Calculated properties

Compound & Space group & System & Theory & Remark & Result & lab value \\
\hline
Ir₈Os₃Lu₅B₂ & P3m1, trigonal & - & r²SCAN & - & density 17.35 g/cm³; energy above competing phases 73 meV/atom; cohesive energy 7.09 eV/atom; states at Fermi level 0.60 per eV per atom & - \\
Li2Mn2(PO4)3 & P21/c & - & r2SCAN+U & - & density 3.24 g/cm³; energy above competing phases 8 meV/atom & - \\
Tc₃Cr₃La₅O₁₈ & P1, triclinic & - & r²SCAN & - & magnetic moment 0.00 μB per atom & - \\
InAlP2 & Cm & - & DD-r2SCANH with spin-orbit coupling & - & calculated band gap 2.63 eV & In0.5Al0.5P (zincblende random alloy, F-43m): smallest direct gap = 2.6 eV (film, low-temperature optical absorption) \\
EuBa₂SbO₆ & Fm3̄m, cubic & - & r²SCAN & - & largest atomic moment 5.90 μB; magnetisation 0.45 T; lead of parallel spins over the best other order 1 meV per magnetic atom & - \\
SnCr₂Mo₃V₄ & Cm, monoclinic & - & GGA-PBE & - & density 8.22 g/cm³; energy above competing phases 67 meV/atom; cohesive energy 5.20 eV/atom; states at Fermi level 0.72 per eV per atom & - \\
CuCsSe & Cmcm, orthorhombic & - & r²SCAN & - & formation energy -0.86 eV per atom & - \\
thortveitite-type magnesium pyroarsenate & C2/m, monoclinic & - & HSE & - & calculated band gap 5.56 eV & - \\
Cs3MnO3 & P-1 & - & a test of r2SCAN's magnetic order (no splitting calculated) & - & mean altermagnetic splitting in HSE06 0.000 eV & - \\
CoRa₂PoO₆ & Fm3̄m, cubic & - & r2SCAN+U & the magnetic order is undecided & magnetic moment 0.00 μB per atom & - \\
Ca₂SiSe₄ & Pnma, orthorhombic & - & HSEsol & - & formation energy -1.51 eV per atom & - \\
beryllium aluminum oxide & P6₃mc, hexagonal & - & r²SCAN & - & shear modulus 166 GPa; Young's modulus 403 GPa & BeAl2O4 (chrysoberyl): shear modulus = 160 GPa (single crystal, 298 K, isotropic aggregate value); BeAl2O4 (Pnma): Young's modulus = 446 GPa \\
BiThUN2 & P4/nmm & - & r²SCAN & - & volume 21.5 Å³ per atom & - \\
FeNa₂O₃ & C2/m, monoclinic & double counting: following, kelvin: 600 & PBEsol+DMFT at 600 K, paramagnetic & - & gap of the paramagnet by DMFT 0.6 eV; paramagnet's largest lasting local moment along one axis by DMFT 3.9 μB; largest instantaneous local moment along one axis by DMFT 3.98 μB & - \\
sodium orthotitanate & P1̄, triclinic & - & r²SCAN & - & volume 13.9 Å³ per atom & - \\
Cr₂GeS₄ & Ima2, orthorhombic & - & r²SCAN & - & density 3.86 g/cm³; energy above competing phases 74 meV/atom; cohesive energy 4.00 eV/atom & - \\
Se₈S₂Cl₄ & P1, triclinic & - & r2SCAN+rVV10 & - & formation energy -0.08 eV per atom & - \\
BaMgBiBr & P-3m1 & - & r2SCAN+rVV10 & - & density 5.13 g/cm³; cohesive energy 3.41 eV/atom & - \\
BaAlO₄B & Pnma, orthorhombic & - & r²SCAN & - & magnetic moment 0.00 μB per atom & - \\
CeNaCs₂F₆ & Fm3̄m, cubic & - & r²SCAN & - & magnetic moment 0.10 μB per atom & - \\
BaCs₄As₂ & C2/c, monoclinic & - & GGA-PBE & - & formation energy -0.47 eV per atom & - \\
Cu₂BaGeSe₄ & P3₂21, trigonal & - & HSEsol & - & magnetic moment 0.00 μB per atom & - \\
Rb2AgNbS4 & I-4 & - & r²SCAN & - & volume 30.0 Å³ per atom & Rb2AgNbS4 (Fddd): volume = 29.60 Å³/atom (diffraction) \\
SnMn₃Sr₄O₁₂ & Im3̄m, cubic & - & r2SCAN+U & - & magnetic moment 0.00 μB per atom & - \\